Computed values

formula, space group, method, remark, computed band gap E_g [eV], lab value
TmCuTe2, "P3m1, #156", DFT-HSE06, 4f levels left out, 1.17, -
TlEr3(C2O4)2(HPO3)4·8H2O, "P1, #1", DFT-HSE06, 4f levels left out, 4.37, -
GdCu, Cmcm, DFT-r2SCAN, -, 0.00, -
Na3RhF6, "P21/c, #14", DFT-HSE06, -, 4.68, -
β-Li3PO4, -, DFT-HSE06, -, 8.01, "Li3PO4 (Pnma): optical gap = 8.37 eV (single crystal, 78 K, optical absorption edge at K = 100 cm-1)"
RbCdHfF7, "Cmcm, #63", DFT-r2SCAN, -, 6.02, -
TlInCl6, "C2/m, #12", DFT-HSE06, -, 3.06, -
UPt3, "R-3m, #166", DFT-r2SCAN, -, 0.00, "UPt3 (phase not stated): band gap = 0 eV (a metal, no gap)"